[PET-OMAD-S (machine-learned potential)] CaMgS2 (R-3m) (remark: without LO-TO splitting): highest zone-center phonon = 315 cm⁻¹
[PET-OMat-S (machine-learned potential)] SrZrN2 (R-3m): highest zone-centre vibration of the computed cell = 572.7 cm⁻¹
[MS2] InN (indium mononitride), +3% uniaxial strain along [1-100]: volume = 15.8 Å³ per atom; vs experiment: unstrained InN (P63mc): volume = 15.39 Å³/atom (diffraction)
[MACE-MPA-0 (machine-learned potential)] CdYAl (P6_3/mmc) (remark: without LO-TO splitting): highest zone-center phonon = 259 cm⁻¹
[PET-OMAD-S (machine-learned potential)] TaNb3BiN3 (Cm): shear modulus (Hill average) = 78.20 GPa, Young's modulus (Hill average) = 198.1 GPa, Poisson's ratio (Hill average) = 0.267, longitudinal speed of sound in a polycrystal = 4.930 km/s, transverse speed of sound in a polycrystal = 2.782 km/s, elastic Debye temperature = 377.0 K
[HSE06] Re3Ru5 (P-6m2): theoretical band gap = 0.00 eV
[r²SCAN] InAl2P2As (P3m1), +4.5% biaxial strain in the (10-10) plane: volume = 24.3 Å³ per atom
[PET-OMAD-S (machine-learned potential)] BaCuZn2 (R3m): elastic constant C44 = 6.42 GPa, Poisson's ratio (Hill average) = 0.339
[PBEsol] CsErS2 (R-3m), -1.2% biaxial strain in the (0001) plane: largest spin moment on one atom = 2.789 μB, energy relative to the unstrained cell = 2.092 meV/atom, mean in-plane stress, positive in tension = -1.019 GPa
[WC] CsRb3H4Po4 (Imm2): density of states within about 0.4 eV of the Fermi level = 0.460 states/eV per atom
[r²SCAN] Pb4CGe3 (P-4m2), +3% biaxial strain in the (001) plane: volume = 29.1 Å³ per atom
[GLLB-SC] Cd6TeS5 (Cm): theoretical band gap = 1.62 eV
[HSE06] NaZnAsO4 (sodium zinc arsenate) (I-4), +1% uniaxial strain along [100]: theoretical band gap = 4.96 eV
[PBEsol] ordered PbSe0.8Te0.2 (R-3m), at 2 GPa: lowest optical phonon at the zone centre (negative if imaginary) = 35.73 cm⁻¹
[r²SCAN] Mo2GaC (P6_3/mmc), on the lattice of Hf2GaC (remark: doubtful): resistivity from phonons at 300 K (in the basal plane) = 78.32 μΩ cm, resistivity from phonons at 300 K (along c) = 262.7 μΩ cm, electron-phonon coupling constant λ = 1.585, electrons' mean free path at 300 K = 1.171 nm
[TM] ordered Sc0.875In0.125N (Cmmm): theoretical band gap = 0.48 eV
[PBEsol] Cs2CaMgAs2 (P-4m2): lowest optical phonon at the zone centre (negative if imaginary) = 51.73 cm⁻¹, mean electronic relative permittivity = 6.876, long-wavelength refractive index (mean over directions) = 2.622
[vdW-DF3-opt1] LaIrH6 (R-3m): lowest optical phonon at the zone centre (negative if imaginary) = 73.49 cm⁻¹
[r²SCAN] InGaY2N4 (R3m), +1.2% uniaxial strain along [11-20] (remark: doubtful): static dielectric constant = 13.4
[HSE03+SOC] LiSr2CuO4 (P4/mmm): volume = 13.1 Å³ per atom
[rVV10] Y4BNS2 (P2/m) (remark: doubtful: it includes the strain energy of another functional's geometry): formation energy = -1.60 eV per atom
[r²SCAN] RbKMgO2 (I4mm): theoretical band gap = 1.35 eV
[HSE06] WNb2Al (P4/mmm): lowest optical phonon at the zone centre (negative if imaginary) = 158.8 cm⁻¹
[PET-MAD-S 1.6 (machine-learned potential)] TiRh5 (Cmmm), +1% uniaxial strain along [001] (remark: without LO-TO splitting): highest zone-center phonon = 245 cm⁻¹
[LDA] berndtite (stannic sulfide) (P-3m1), -4.5% biaxial strain in the (0001) plane, other dimensions held: energy relative to the unstrained cell = 52.91 meV/atom, mean in-plane stress, positive in tension = -9.563 GPa
[HSE06] GeSiC (P3m1), at 3 GPa: density of states within about 0.2 eV of the Fermi level = 0.145 states/eV per atom
[HSE06] Ba3Sr3P3ICl2 (Cm): lowest optical phonon at the zone centre (negative if imaginary) = 54.66 cm⁻¹
[LDA] MgCd3SeTeS2 (Amm2): electron effective mass = 0.10 electron masses
[HSE06] Na3MnH6 (R-3), -2.4% biaxial strain in the (11-20) plane: largest spin moment on one atom = 1.723 μB, energy relative to the unstrained cell = 3.091 meV/atom, mean in-plane stress, positive in tension = -1.728 GPa
[optB88-vdW] ZrSnSe2Te2 (C2/m): formation energy = -0.68 eV per atom
[MACE-MPA-0 (machine-learned potential)] GdAgO2 (R-3m): highest zone-centre vibration of the computed cell = 549.0 cm⁻¹
[r²SCAN] monoclinic barium bismuth oxide (C2/m), -2% biaxial strain in the (001) plane: lattice constant a = 10.43 Å, lattice constant b = 6.028 Å, lattice constant c = 6.244 Å, density = 8.071 g/cm³, mean distance to the nearest neighbour = 2.251 Å, shortest distance from O to its first shell of neighbours = 2.112 Å; vs experiment: BaBiO3 (monoclinic distorted perovskite, C2/m): a = 6.182, b = 6.136, c = 8.663 Å (ceramic, 300 K, X-ray powder diffraction, on the paper's own axes); unstrained BaBiO3 (orthorhombic): density = 7.88 g/cm³